Calculated properties

formula  symmetry  case  theory  average volume per atom [Å³ per atom]  lab value
HfSn3O8  I-42m  at 5 GPa  r2SCAN  11.1  -
hexagonal CdIn₂SnO₆  P6̄m2, no. 187  -  r2SCAN  13.8  -
CuPt  Pm-3m  -  EAM (force field)  12.5  -
tetragonal SiTeH₂  P4/mmm, no. 123  -  rev-vdW-DF2  16.0  -
SiGe  P21/m  +2.4% biaxial strain in the (001) plane  CHGNet 0.3.0 (machine-learned potential)  22.4  -
trigonal TaNb₂C₃  P3̄m1, no. 164  +0.8% (0001) biaxial strain  PBE  11.3  -
orthorhombic Li₆Cl₅I  Cmmm, no. 65  -  PET-OMat-S (machine-learned potential)  19.0  -
hexagonal Al₂BN₃  P6₃mc, no. 186  pressurized to 8 GPa  r2SCAN  8.7  -
monoclinic IrPtNi₂Si₄  Pm, no. 6  -2.4% (100) biaxial strain  PBEsol  13.0  -
orthorhombic Ti₃Cu₂Al  Pmmn, no. 59  -  r2SCAN  14.9  -
tetragonal NaAlTe₂  I4/mcm, no. 140  -  PET-OMat-S+D3(BJ) (machine-learned potential)  27.5  -
monoclinic ordered Hf₀.₅Zr₀.₅N  C2/m, no. 12  -  PBE  11.9  -
orthorhombic LiSiNO  Pca2₁, no. 29  -  MACE-MPA-0 (machine-learned potential)  10.1  -
AgCuCl2  P3m1  -  MACE-MPA-0+D3(BJ) (machine-learned potential)  21.9  -
Ag2Se  I4/mmm  -  SevenNet-l3i5 (machine-learned potential)  22.6  Ag2Se (P212121): volume = 19.86 Å³/atom (290 K, diffraction)
trigonal ordered Ga₀.₃₇₅Al₀.₆₂₅As  P3m1, no. 156  38% unlike-species pairs, P3m1 ordering  r2SCAN  22.8  -
monoclinic Cs₄PbSnSe₆  Cm, no. 8  +3% (001) biaxial strain  PBE  45.3  -
rhombohedral AuCuO₂  R3̄m, no. 166  -  PBE  14.7  -
TiWRh2  P4/mmm  -0.8% biaxial strain in the (001) plane  PBE  14.8  -
rocksalt YAs  -  -  MACE-MPA-0 (machine-learned potential)  24.9  volume = 24.21 Å³/atom (diffraction)
cubic PbZrO₃  Pm3̄m, no. 221  pressurized to 5 GPa  PBEsol  13.8  PbZrO3 (Pbam) at ambient pressure: volume = 14.27 Å³/atom (100 K, diffraction)
monoclinic ordered Mg₀.₂₅Cd₀.₅Hg₀.₂₅S  Cm, no. 8  -  PBEsol  24.4  -
trigonal NbSiC₂  P3m1, no. 156  -2% (0001) biaxial strain  PET-OMAD-S (machine-learned potential)  11.9  -
hexagonal BaCl₂  -  -1% uniaxial strain parallel to [0001]  PBE  30.0  unstrained BaCl2 (Fm-3m): volume = 32.95 Å³/atom (diffraction)